Simulation summary

* molybdenum nickel arsenide MoNi9As2 (#123): SevenNet-l3i5 (machine-learned potential) V/N 11 Å³/atom
* palladium bismuth selenide PdBiSe (#198): rSCAN N(E) within ~0.4 eV of E_F 0.397 states/eV per atom
* Ti-Ir-Co-Cu compound TiIrCoCu (#47): mBEEF calculated VBM–CBM gap 0.0 eV
* C8H6N2O2Te4 (P-1): r2SCAN+D3(BJ) formation energy per atom 0.0 eV/atom
* magnesium manganese chloride Mg2MnCl6 (#12), spins alternating (001) planes: B3PW91 calculated VBM–CBM gap 4.9 eV
* C10H7I2NO3S (#2): rVV10 m_h* (harmonic average over directions) 4.419 mₑ
* Zr-Co-Ni compound Zr2CoNi (#38): DFT-LDA N(E) within ~0.2 eV of E_F 0.844 states/eV per atom, avg. Fermi velocity v_F 3.037 10⁵ m/s
* Ni5Co2SiGe3 (#156): r2SCAN meta-GGA a 3.909 angstrom, unit-cell parameter c 9.884 angstrom, crystallographic density D_x 8.346 g/cm3, avg. NN distance r_NN 2.323 angstrom, distance from cobalt to the closest atom in its first coordination shell 2.261 angstrom, longest Co–neighbour distance in the first coordination sphere 2.648 angstrom
* Cu2AlBSe4 (I-4): DFT (PBEsol) formation energy per atom -0.4 eV/atom
* zirconium gallium carbide Zr3GaC (#63): r2SCAN meta-GGA a 3.421 angstrom, cell length b 11.53 angstrom, unit-cell parameter c 9.038 angstrom, crystallographic density D_x 6.621 g/cm3, avg. NN distance r_NN 2.418 angstrom
* Ti4AlC2Te (#187): AM05 calculated VBM–CBM gap 0.0 eV
* titanium ruthenium nickel germanide TiRuNi2Ge2 (#99): PET-OMat-S (machine-learned potential) Voigt–Reuss–Hill shear modulus 37.29 GPa, E_Hill 104.4 GPa, single-crystal elastic constant C11 187.6 GPa, single-crystal elastic constant C12 173.4 GPa, single-crystal elastic constant C13 144.5 GPa, single-crystal elastic constant C33 276.4 GPa
* In2AlSb3 (Cmcm): DFT (PBEsol) energy relative to the ordered I4/mmm structure -18.94 meV per atom
* Ta-Mn-Al compound Ta2Mn3Al (#65), +2.4% biaxial strain in the (001) plane: PBEsol+DMFT long-time d-shell moment in the paramagnet (maximum over sites) 0.726 μB, maximum short-time (τ = 0) d-shell moment 1.986 μB, quasiparticle mass enhancement factor m*/m_b 1.689
* Ca-Pd compound Ca8Pd (#225): r2SCAN meta-GGA crystallographic density D_x 1.986 g/cm3, avg. NN distance r_NN 3.080 angstrom, a 11.26 angstrom, mean distance between the palladium site and the 6 closest atoms 2.823 angstrom
* LaC2 (lanthanum carbide) (#15): PET-OMat-S (machine-learned potential) incompressibility 80 GPa; vs expt.: LaC2 (tetragonal CaC2-type, I4/mmm): bulk modulus = 76.3 GPa (300 K, synchrotron powder XRD in diamond anvil cell)